DFT results

Calculations on C4H4Br2HgN2 [C2/c] with rVV10 yield an atomic volume of 14.4 Å3/atom. In the lab, it shows a volume of 14.99 Å³/atom (293 K, diffraction).